formula, symmetry, system, theory, remark, result, measured
Ga3AlSb2As2, No. 25, -, WC, doubtful: the gap is so narrow that the bands may be crossed or inverted, calculated smallest direct gap 0.024 eV, -
CaRuO4, I41/a, -, SevenNet-0 (machine-learned potential), without LO-TO splitting, top zone-centre optical mode 781 cm-1, -
Ti4V, No. 87, -, SevenNet-l3i5 (machine-learned potential), -, cell volume per atom 16.4 Å³/atom, -
CsLiTe, No. 187, -, DFT-PBEsol, -, bulk elastic modulus 18 GPa, -
ScCo4Au, No. 216, -, SevenNet-0 (machine-learned potential), -, bulk elastic modulus 170 GPa, -
CsZnP, No. 194, -, PET-OMat-S (machine-learned potential), without LO-TO splitting, top zone-centre optical mode 290 cm-1, -
Mg5TeSe4, No. 71, -, DFT-PBEsol, -, polycrystalline transverse sound velocity 3.052 km s⁻¹; Debye temperature from elastic constants 362.6 K, -
Zr4S2Te5Se, No. 1, -, r2SCAN+D3(BJ), -, ρ_calc 5.532 g/cm³; average nearest-neighbor distance ⟨d_NN⟩ 2.708 Å; unit-cell edge length a 7.590 Å; b lattice parameter 7.720 Å; cell length c 7.755 Å; mean separation ⟨d⟩ between selenium and its 3 closest neighbors 2.679 Å, -
AgCu2PS4, No. 31, +0.8% equibiaxial strain in (001), DFT (r2SCAN), -, unit-cell edge length a 7.695 Å; b lattice parameter 6.318 Å; cell length c 6.141 Å; ρ_calc 4.385 g/cm³; average nearest-neighbor distance ⟨d_NN⟩ 2.188 Å; d_min(P–first shell) 2.080 Å, "AgCu2PS4 (Pmn21): a = 7.632, b = 6.292, c = 6.176 Å (single crystal, 293 K, single-crystal X-ray diffraction, on the paper's own axes)"
Tl2SiSe3, No. 2, "under biaxial strain of -2.4% in the (001) plane, other dimensions fixed", DFT (r2SCAN), -, lowest q = 0 optical phonon frequency ν_opt (minus sign if imaginary) 26.47 cm-1, -
FeCN2, No. 187, -, DFT (r2SCAN), -, highest spin magnetic moment among all atomic sites 3.503 μ_B, -
HfAuAg, No. 107, -, vdW-DF-C09, -, cell volume per atom 18.0 Å³/atom, -
SnCd4Se5, I-4, +3% biaxial strain in the (001) plane, LDA (VWN), -, calculated band gap E_g 1.20 eV, -
CdZn3SeTe3, No. 25, -, DFT-PBEsol, -, lowest q = 0 optical phonon frequency ν_opt (minus sign if imaginary) 43.52 cm-1, -
Be4Se3O, P-43m, -1% uniaxial strain along [110], hybrid DFT (HSE06), -, calculated band gap E_g 2.46 eV, -
In4AlPAs4, No. 44, -, hybrid DFT (HSE06), -, cell volume per atom 26.7 Å³/atom, -